Formula & Space group & System & Functional & Remark & Result & experiment \\
\hline
La2Zn15Al2 & R-3m & - & r²SCAN & - & r2SCAN λ⟨ω²⟩ with spin-orbit correction where applied 79 meV²; r2SCAN logarithmically averaged phonon energy ħω_log, with the spin-orbit coupling correction if any 15.0 meV & - \\
monoclinic SnTi$_9$O$_{20}$ & C2/m & - & r²SCAN & - & calculated bandgap 2.27 eV & - \\
ZrSi2-type HfSi$_2$ & - & - & r²SCAN & - & average volume per atom 16.2 Å³ per atom & volume 16.23 Å³/atom (diffraction) \\
tetragonal ZnLaSbO & P4/nmm & - & r2SCAN+rVV10 & without spin-orbit coupling & calculated bandgap 0.18 eV & - \\
monoclinic AlLa$_5$Si$_2$O$_{13}$ & Pm & - & r²SCAN & - & phononic thermal conductivity κ$_{ph}$ parallel to the crystallographic a axis at 300 K from the BTE at the r2SCAN level 1.53 W/m·K; phonon thermal conductivity along b at 300 K from r²SCAN Boltzmann transport calculations 1.35 W/m·K; c-axis phonon thermal conductivity κ$_{ph}$ at T = 300 K (Boltzmann transport equation, r²SCAN meta-GGA) 1.50 W/m·K; r2SCAN BTE mean free path Λ$_{50}$ at 50% thermal conductivity accumulation at 300 K 21.4 nm; r2SCAN-BTE orientationally averaged lattice thermal conductivity at 300 K in the isotopically pure limit 1.45 W/m·K; four-phonon contribution to the total scattering rate of heat-carrying phonons at 300 K (BTE, r2SCAN) 14.7 % & - \\
tetragonal Tl$_3$CdSr$_4$(101) slab & I4/mmm & - & r2SCAN+rVV10 & - & E$_{surf}$ 0.73 J m-2 & - \\
orthorhombic ZnNi$_3$La$_3$ & Cmcm & - & r²SCAN & - & heat of formation -0.30 eV per atom & - \\
palmierite-type Nb$_2$Ba$_3$O$_8$ & - & - & MPB, on r2SCAN with the gap of HSE06 & - & lower wavelength bound of a waveguide's anomalous-dispersion regime 603 nm & - \\
tetragonal Ga$_2$Nb$_3$ & P4/mbm & - & r²SCAN & - & bulk modulus 179 GPa & - \\
orthorhombic CaB$_2$C$_6$ & Fmm2 & - & HSE & - & calculated direct band gap 1.04 eV; crystallographic density D$_x$ 2.17 g/cm3; energy above the convex hull of competing phases 42 meV/atom & - \\
Zr6MnZn5 & Immm & (103) surface, no spin & r²SCAN & - & E$_{surf}$ 2.04 J m-2 & - \\
monoclinic Ni$_3$Zn$_3$Sb$_4$O$_{16}$ & P2$_1$/c & - & r2SCAN+U & - & heat of formation -1.47 eV per atom & - \\